SevenNet-0 (machine-learned potential) gives monoclinic Au2ScLuO6 (P2/m, No. 10) (remark: without LO-TO splitting) a highest zone-center phonon frequency of 706 cm⁻¹.
vdW-DF2 gives orthorhombic Al4Pt2MoTi (Pmmm, No. 47) a density of states within about 0.2 eV of the Fermi level of 0.764 states/eV per atom.
GGA-PBEsol gives trigonal Ir2HfSc2 (P-3m1, No. 164) a volume of 19.3 Å³ per atom.
GGA-PBEsol gives ω-Nb (-1.5% [1-100] uniaxial strain) a volume of 17.8 Å³ per atom. Experimentally, unstrained Nb (Im-3m) has a volume of 18.56 Å³/atom (diffraction).
vdW-DF-C09 predicts that rhombohedral YSbO3 (R3m, No. 160) has a mean electron effective mass of 0.68 electron masses.
Stillinger-Weber (force field) predicts that Hg2Cd3SSe4 (Imm2) has a volume of 27.3 Å³ per atom.
SevenNet-l3i5 (machine-learned potential) gives tetragonal Zr2As (I4/mmm, No. 139) (at p = 4 GPa) (remark: without LO-TO splitting) a highest zone-center phonon frequency of 259 cm⁻¹.
MACE-MPA-0 (machine-learned potential) predicts that tetragonal Al4Ga2PdY (P4/mmm, No. 123) has a lowest optical phonon at the zone centre (negative if imaginary) of 35.33 cm⁻¹.
GGA-PBEsol predicts that tetragonal InAgSiSe4 (I-4, No. 82) (remark: without LO-TO splitting) has a highest zone-center phonon frequency of 407 cm⁻¹.
HSE gives B3N2Sb (P-4m2) a volume of 9.4 Å³ per atom.
r²SCAN gives ZnSiN2 (P3m1) a hole mass (harmonic mean over directions) of 0.743 m_e.
HSE predicts that trigonal TiSc (P-3m1, No. 164) ((2,2) superlattice) (remark: doubtful: it includes the strain energy of another functional's geometry) has a formation energy of 0.08 eV per atom.
vdW-DF-cx gives monoclinic In5PN2Sb2 (C2/m, No. 12) a density of states within about 0.2 eV of the Fermi level of 0.300 states/eV per atom.
r²SCAN+D3(BJ) predicts that Hf2S4Br3Cl (P1) has a hole mass (harmonic mean over directions) of 1.923 m_e, a highest zone-centre vibration of the computed cell of 553.9 cm⁻¹ and an energy of mixing from HfS2Br2 and HfS2Cl2 in the P-1 structure of 2.334 meV/atom.
HSE06+D3(BJ) predicts that rhombohedral AcMgGeBr (R-3m, No. 166) (at p = 1 GPa) has a volume of 28.6 Å³ per atom.
GGA-PBEsol predicts that cubic NbAlPb2O6 (Fm-3m, No. 225) has an elastic constant C44 of 107.5 GPa, a Poisson's ratio (Hill average) of 0.281, a longitudinal speed of sound in a polycrystal of 5.969 km/s, a transverse speed of sound in a polycrystal of 3.297 km/s and an elastic Debye temperature of 478.1 K.
GGA-PBEsol gives tetragonal SrHfO3 (I4/mcm) (remark: without LO-TO splitting) a highest zone-center phonon frequency of 817 cm⁻¹.
r²SCAN gives tetragonal Ag2ZnPt (P4mm, No. 99) a density of states within about 0.2 eV of the Fermi level of 0.248 states/eV per atom, a mean Fermi velocity of 10.90 10⁵ m/s, a Drude plasma energy (mean over directions) of 7.255 eV, a Drude plasma energy (in the basal plane) of 7.130 eV, a Drude plasma energy (along c) of 7.498 eV and a resistivity times mean free path, ρλ (mean over directions) of 10.74 10⁻¹⁶ Ω m².
GGA-PBEsol predicts that rhombohedral GaYCO (R-3m, No. 166) has a hole mass (harmonic mean over directions) of 0.291 m_e, a shear modulus (Hill average) of 98.08 GPa, a Young's modulus (Hill average) of 243.4 GPa, an elastic constant C11 of 310.3 GPa and an elastic constant C12 of 77.26 GPa.
r²SCAN gives Li3YAs2 (P-3m1) (on the lattice of Li3YP2) a mean distance to the nearest neighbour of 2.549 Å and a mean distance from the As site to its 10 nearest neighbours of 2.727 Å.
PET-OMat-S (machine-learned potential) predicts that hexagonal ordered Hf0.5Zr0.5As0.5P0.5 (P6_3mc, No. 186) has a shear modulus (Hill average) of 79.65 GPa, a Young's modulus (Hill average) of 199.1 GPa, an elastic constant C11 of 205.5 GPa, an elastic constant C12 of 82.60 GPa, an elastic constant C13 of 98.28 GPa and an elastic constant C33 of 227.1 GPa.
PET-MAD-S 1.6+D3(BJ) (machine-learned potential) predicts that NaK2AlF6 (Fm-3m) has a volume of 13.0 Å³ per atom. When it is measured, the volume is 13.36 Å³/atom (diffraction).
WC gives hexagonal ScYO3 (P6_3/mmc, No. 194) a calculated smallest direct gap of 3.239 eV.
PET-MAD-S 1.6 (machine-learned potential) predicts that orthorhombic MoVP2 (Pmc2_1, No. 26) has a formation energy of -0.75 eV per atom.